crystal & symmetry & case & method & remark & calculated smallest direct gap [eV] & experiment \\
\hline
MoS2 & - & sheet, +1.5% biaxial strain in its plane & LAK & - & 1.798 & - \\
Hf1 O8 Si3 & #42 & at 3 GPa & HSE06@PBE & - & 6.587 & - \\
YInAlN3 & I4mm & at 10 GPa & PBE0@PBE & - & 2.849 & - \\
Ba1 Br2 F2 Mg1 & #8 & - & PBE0@PBE & - & 6.186 & - \\
c-BAs & - & +1.12% shear strain between [001] and [110] & PBE0@PBE & - & 4.588 & unstrained BAs (F-43m): smallest direct gap 4.12 eV (298 K, ellipsometry) \\
MgSnO2 & P21/m & +1.2% shear strain between [001] and [010] & optB88-vdW & - & 2.413 & - \\
Cd1 Ga2 Se4 & #82 & on the lattice of CdGa2S4 & HSE06@PBE & - & 2.432 & unstrained Cd1 Ga2 Se4 (I-4): smallest direct gap 2.41 eV (direct, optical absorption) \\
4H-SiC & #186 & +1.5% biaxial strain in the (0001) plane & HSE06@PBE & - & 4.415 & unstrained SiC (3C, F-43m): smallest direct gap 6.0 eV (298 K) \\
N8 Pb1 Si5 & #6 & on the lattice of GeSi5N8 & HSE06@PBE & - & 3.166 & - \\
Ge1 Hf1 O4 & #113 & - & PBEsol & - & 2.409 & - \\
Al3 As2 Sb1 & #119 & - & GW (G0W0@PBE) & - & 1.981 & - \\
Ba1 O6 Sr1 Ti2 & #38 & +3% uniaxial strain along [010] & PBEsol & - & 2.058 & Ba1 O6 Sr1 Ti2 (alloy, Pm-3m): smallest direct gap 3.96 eV (film, optical transmittance) \\
In3AlO6 & R3 & - & LAK & - & 3.018 & - \\
O5 Ta1 V1 & #107 & on the lattice of TaNbO5 & RPBE & doubtful: the gap is so narrow that the bands may be crossed or inverted & 0.116 & - \\
Cl1 La1 O1 & #129 & - & PBE0 & - & 6.387 & - \\
WMoTe4 & P-6m2 & +1% biaxial strain in the (0001) plane & HSE06@PBE & - & 1.307 & - \\
Sn2ZrTiO6 & Pmm2 & - & HSE06 & - & 2.677 & - \\
Bi2 S3 & - & freestanding sheet, on the lattice of Bi2Se3 & LDA & - & 1.253 & - \\
Cd1 K4 P2 & #166 & -1.6% uniaxial strain along [11-20] & HSE06@PBE & - & 1.547 & - \\
C1 S1 Sc2 & #156 & - & PBE0 & - & 2.844 & - \\
Al6PN5 & P31m & - & PBE & - & 3.216 & - \\
monoclinic NaOH & P21/m & +2.25% biaxial strain in the (010) plane & HSE06@PBE & - & 4.660 & - \\
N4 Si2 Zr1 & #160 & - & PBE & - & 2.225 & - \\
zincblende AlAs & #216 & -1% biaxial strain in the (111) plane & HSE06@PBE & - & 2.630 & unstrained AlAs (F-43m): smallest direct gap 3.0 eV (300 K) \\
ordered Mg$_{0.2}$Zn$_{0.8}$S & #160 & -1.2% uniaxial strain along [11-20] & r2SCAN & - & 2.803 & - \\
TiSiO4 & Cmmm & - & r²SCAN+D3(BJ) & - & 1.496 & - \\
cuprite Cu$_{2}$O & - & - & HSE06 & - & 1.784 & band gap 2.17 eV (cuprite) \\
ordered Cd$_{0.75}$Zn$_{0.25}$Se & #6 & at 8 GPa & HSE06@PBE & - & 1.864 & - \\
BiInO3 & R-3 & - & PBE & - & 1.653 & - \\
SrCaTi2O6 & I-42m & +4.5% shear strain between [100] and [001] & vdW-DF2 & - & 2.383 & - \\
La1 Na1 O12 Sr2 Ti4 & #111 & +0.8% biaxial strain in the (001) plane & HSE03 & - & 3.025 & - \\
ordered Si$_{0.5}$Sn$_{0.5}$ & #166 & - & LDA & - & 0.459 & - \\